Calculated properties

B3NP2 (#156) by DFT-PBEsol -> computed bandgap 0.7 eV
YScGa2O6 (R3) by mBJ (remark: doubtful) -> hole conductivity effective mass (directional harmonic mean) 2.474 m_e
TiO2 (#227) by DFT-PBE -> G_Hill 17.23 GPa, Hill-averaged Young's modulus 48.62 GPa, isotropic Poisson ratio (VRH) 0.410, longitudinal acoustic velocity (polycrystalline average) 7.967 km/s, speed of sound (shear waves, polycrystal) 3.105 km/s, Debye temperature from elastic constants 359.7 K; vs measured: TiO2 (phase not stated): Young's modulus = 283 GPa (298 K, isotropic average from single-crystal elastic constants); TiO2 (rutile, P42/mnm): Poisson's ratio = 0.281 (single crystal, 298 K, Hill average from single-crystal constants, Brillouin scattering), longitudinal speed of sound = 9.21 km/s, transverse speed of sound = 5.14 km/s (polycrystal, Hill average from single-crystal data), Debye temperature = 781 K (from elastic constants, averaged acoustic velocities); TiO2 (tetragonal): shear modulus = 113 GPa (293 K, polycrystal average from single-crystal data)
ZrTiSiGe (#47) by TPSS -> density of states within about 0.2 eV of the Fermi energy 0.511 states/eV per atom, average electron speed at the Fermi level 4.093 10⁵ m/s
Li2SrTaNbO7 (#65) by DFT-PBE (remark: doubtful: it includes the strain energy of another functional's geometry) -> relative energy E_rel (reference: I4mm ordering) 0.342 meV/atom
ZrSn2PtSe8 (#12) by PET-OMAD-S (machine-learned potential) -> minimum optical phonon frequency ω_min at the Γ point (imaginary modes negative) -76.92 cm^-1
In7GaAs8 (Pm) by DFT (r2SCAN) (remark: doubtful: it includes the strain energy of another functional's geometry) -> formation energy per atom -0.4 eV/atom
V2O5 (#2), (100)-plane biaxial strain: +3% by PBE+D3(BJ) -> volume 13 Å³ per atom; vs measured: unstrained V2O5 (Pmmn): volume = 12.65 Å³/atom (diffraction)
AlNbO4 (#65), (001)-plane biaxial strain: +1% by DFT-PBE -> CBM effective mass 0.84 m_e
RbNaLi2O2 (#31), +1.2% [001] uniaxial strain by PBE+D4 -> hole conductivity effective mass (directional harmonic mean) 1.891 m_e
Ba3Ti2ZrO9 (#65) by r²SCAN+rVV10 -> CBM effective mass 0.68 m_e
MoReS4 (P-6m2) by r²SCAN+rVV10 -> total magnetic moment per atom 0.1 μ_B/atom
YSc2InN4 (Cm) by revTPSS (remark: doubtful: it includes the strain energy of another functional's geometry) -> formation energy per atom -1.4 eV/atom
Ga4TeSeS2 (#156), (0001)-plane biaxial strain: +0.8% by vdW-DF2 -> computed smallest direct gap 0.230 eV
CuAu-type In0.5Ga0.5As by MACE-MPA-0 (machine-learned potential) -> compression modulus 56 GPa
ordered GaSe0.5S0.5 (#187) by PBE+D3(BJ) -> hole conductivity effective mass (directional harmonic mean) 0.297 m_e